We ran DFT (PBEsol) on InPS2Se2 (space group C2) and found that its cell length a is 8.155 Å, its b lattice parameter is 9.164 Å, its c-axis length is 5.699 Å, its density is 3.976 g/cm^3, its mean distance to the closest neighbouring atom is 2.186 Å and its angle between the a and c axes of the conventional cell is 133.8 °.
When Ta incorporated on the Sc sublattice (site 3 of 3) in Sc5ZrRu6 (space group C2/m) (1 of 10 replaced) is calculated with DFT (r2SCAN), the cell length a is 7.834 Å, the b lattice parameter is 13.57 Å, the c-axis length is 4.527 Å, the mean distance between the dopant and its 8 nearest neighbours is 2.711 Å and the volume change per atom is -0.402 %.
When TaW2Mo5 (space group P42/mmc) is calculated with DFT (r2SCAN), the cell length a is 6.341 Å, the c-axis length is 6.341 Å, the density is 13.39 g/cm^3, the mean distance to the closest neighbouring atom is 2.737 Å and the mean bond length at the W site for 8-fold coordination is 2.737 Å.
When Nb3WSeTe7 (space group Cm) is calculated with rVV10, the cell length a is 6.350 Å, the b lattice parameter is 3.666 Å and the c-axis length is 27.88 Å.
When MgSc4Zr (space group P4/mmm) is calculated with DFT (r2SCAN), the cell length a is 3.240 Å, the c-axis length is 13.77 Å, the density is 3.395 g/cm^3, the mean distance to the closest neighbouring atom is 3.208 Å and the closest atom–atom distance is 3.206 Å.
We ran DFT (r2SCAN) on Zn incorporated on the Mg sublattice in MgYRh (space group Pnma) (1 of 8 replaced) and found that its cell length a is 7.032 Å, its b lattice parameter is 4.087 Å, its c-axis length is 8.474 Å, its mean distance between the dopant and its 12 nearest neighbours is 3.016 Å and its volume change per atom is -1.279 %.
We ran DFT (r2SCAN) on Ga3AlPAs3 (space group Pc) and found that its cell length a is 6.895 Å, its b lattice parameter is 6.894 Å and its c-axis length is 6.893 Å.
We ran DFT (r2SCAN) on Cd incorporated on the Ag sublattice in AgGa2Se4 (space group P-42m) (1 of 4 replaced) and found that its cell length a is 5.363 Å, its c-axis length is 6.249 Å, its mean distance between the dopant and its 4 nearest neighbours is 2.646 Å and its volume change per atom is 0.790 %.
We ran DFT (r2SCAN) on Na substituting for Zr (site 3 of 3) in ScZr5Ru4 (space group P4/mmm) (1 in 20) and found that its cell length a is 3.275 Å, its c-axis length is 17.23 Å, its mean distance between the dopant and its 8 nearest neighbours is 2.907 Å and its volume change per atom is -0.049 %.
When Au2ZnAt4 (space group I-42m) is calculated with DFT (PBEsol), the cell length a is 6.473 Å, the c-axis length is 12.10 Å, the density is 8.509 g/cm^3, the mean distance to the closest neighbouring atom is 2.751 Å and the closest atom–atom distance is 2.719 Å.
We ran DFT (r2SCAN) on W incorporated on the vanadium sublattice in Ta2VFe3 (space group R-3m) (1 of 4 replaced) (remark: doubtful) and found that its cell length a is 4.915 Å, its c-axis length is 11.99 Å, its mean distance between the dopant and its 6 nearest neighbours is 2.492 Å and its volume change per atom is 1.192 %.
When Co at a substitutional site (14-fold site) in β-tungsten (1 of 32 replaced) is calculated with DFT (PBEsol), the cell length a is 5.017 Å, the mean distance between the dopant and its 14 nearest neighbours is 2.897 Å and the volume change per atom is -0.911 %.
When Ca substituting for Mg (site 2 of 3) in Mg6LaCu2 (space group P4/mmm) (1 in 24) is calculated with DFT (r2SCAN), the cell length a is 4.352 Å, the c-axis length is 10.54 Å, the mean distance between the dopant and its 12 nearest neighbours is 3.266 Å and the volume change per atom is 1.960 %.
When Cu3Nb2O8 (space group P-1) is calculated with hybrid DFT (HSE06) (remark: not the ground state), the cell length a is 5.185 Å, the b lattice parameter is 5.452 Å and the c-axis length is 6.082 Å. In the lab, it shows a = 5.183, b = 5.483, c = 6.012 Å (300 K, synchrotron powder XRD, on the paper's own axes).
We ran r2SCAN+D3(BJ) on In incorporated on the Hf sublattice in 1T-hafnium diselenide (5.56% In-doped) and found that its cell length a is 3.758 Å, its c-axis length is 6.184 Å, its mean distance between the dopant and its 6 nearest neighbours is 2.746 Å and its volume change per atom is -0.057 %.
When La2NiGa6 (space group Fm-3m) is calculated with DFT (r2SCAN), the cell length a is 8.913 Å, the density is 7.080 g/cm^3, the mean distance to the closest neighbouring atom is 2.650 Å and the closest atom–atom distance is 2.504 Å.
When Rh substituting for Al in MgAl2O4 (space group Cmcm) (1 in 12) is calculated with DFT (r2SCAN), the cell length a is 2.793 Å, the b lattice parameter is 9.222 Å, the c-axis length is 9.411 Å, the mean distance between the dopant and its 6 nearest neighbours is 2.027 Å and the volume change per atom is 1.617 %.
When Br substituting for S (site 6 of 7) in W4S7Te (space group Pm) (1 in 28) is calculated with r2SCAN+D3(BJ), the cell length a is 5.554 Å, the b lattice parameter is 3.219 Å, the c-axis length is 12.80 Å, the mean distance between the dopant and its 3 nearest neighbours is 2.636 Å and the volume change per atom is 0.596 %.
We ran DFT (r2SCAN) on Y3NiAl3 (space group P-1) and found that its cell length a is 3.909 Å, its b lattice parameter is 5.954 Å and its c-axis length is 14.39 Å.
When P substituting for Se (site 1 of 4) in VSnS2Se2 (space group Pm) (12.5% P) is calculated with r2SCAN+D3(BJ), the cell length a is 6.407 Å, the b lattice parameter is 3.529 Å, the c-axis length is 11.70 Å, the mean distance between the dopant and its 3 nearest neighbours is 2.484 Å and the volume change per atom is -0.687 %.
We ran DFT (r2SCAN) on B incorporated on the Be sublattice in Be3ZnTe4 (space group P-43m) (8.33% B-doped) and found that its cell length a is 5.768 Å, its mean distance between the dopant and its 4 nearest neighbours is 2.431 Å and its volume change per atom is -0.404 %.
When Bi3TeSe3 (space group P21/m) is calculated with DFT (r2SCAN), the cell length a is 9.358 Å, the b lattice parameter is 4.110 Å, the c-axis length is 12.00 Å, the density is 7.133 g/cm^3, the mean distance to the closest neighbouring atom is 2.903 Å and the angle between the a and c axes of the conventional cell is 91.06 °.
When Co incorporated on the Cr sublattice (site 2 of 2) in ordered CrW0.5Mo0.5C2 (space group Pmm2) (1 of 8 replaced) is calculated with DFT (r2SCAN), the cell length a is 2.737 Å, the b lattice parameter is 2.821 Å, the c-axis length is 9.684 Å, the mean distance between the dopant and its 6 nearest neighbours is 2.122 Å and the volume change per atom is -0.063 %.
We ran DFT (PBEsol) on α-V2O5 (space group Pmmn) and found that its cell length a is 3.537 Å, its b lattice parameter is 11.51 Å and its c-axis length is 4.369 Å. Experimentally, V2O5 (Pmmn) has a = 11.512, b = 4.371, c = 3.564 Å (alpha, orthorhombic layered, Pmnm setting, X-ray diffraction, on the paper's own axes).
When S incorporated on the Br sublattice in Ba2F2BrI (space group P4mm) (1 of 4 replaced) is calculated with hybrid DFT (HSE06), the cell length a is 4.524 Å, the c-axis length is 8.245 Å, the mean distance between the dopant and its 8 nearest neighbours is 3.315 Å and the volume change per atom is 0.108 %.
We ran DFT (r2SCAN) on Cd incorporated on the In sublattice in Cu6InO8 (space group Fm-3m) (1 of 4 replaced) and found that its cell length a is 9.132 Å, its mean distance between the dopant and its 8 nearest neighbours is 2.319 Å and its volume change per atom is 0.070 %.
We ran DFT (r2SCAN) on P incorporated on the C sublattice (site 2 of 4) in ordered Sn0.125Si0.875C (space group Fmm2) (12.5% P-doped) and found that its cell length a is 6.431 Å, its b lattice parameter is 12.87 Å, its c-axis length is 9.069 Å, its mean distance between the dopant and its 4 nearest neighbours is 2.212 Å and its volume change per atom is 7.237 %.
When Ba2AuN2 (space group C2/c) is calculated with DFT (r2SCAN), the cell length a is 15.84 Å, the b lattice parameter is 4.346 Å, the c-axis length is 7.357 Å, the density is 6.692 g/cm^3, the mean distance to the closest neighbouring atom is 2.221 Å and the angle between the a and c axes of the conventional cell is 101.6 °.
When Sr3NBi (space group P63/mmc) is calculated with DFT (r2SCAN), the cell length a is 7.330 Å and the c-axis length is 6.375 Å.
We ran DFT (r2SCAN) on ScRu2P2 (space group I4/mmm) and found that its cell length a is 3.989 Å, its c-axis length is 9.221 Å, its density is 6.994 g/cm^3, its mean distance to the closest neighbouring atom is 2.434 Å and its closest atom–atom distance is 2.249 Å.
When Cd3Hg2ZnTe6 (space group P1) is calculated with DFT (r2SCAN), the cell length a is 4.581 Å, the b lattice parameter is 9.181 Å and the c-axis length is 10.26 Å.
We ran DFT (r2SCAN) on Sr6Au9Ag3Al10Cd2 (space group P2) (closely spaced dopants) and found that its cell length a is 6.318 Å, its b lattice parameter is 10.79 Å, its c-axis length is 10.17 Å and its closest separation of the Cd atom pair is 4.048 Å.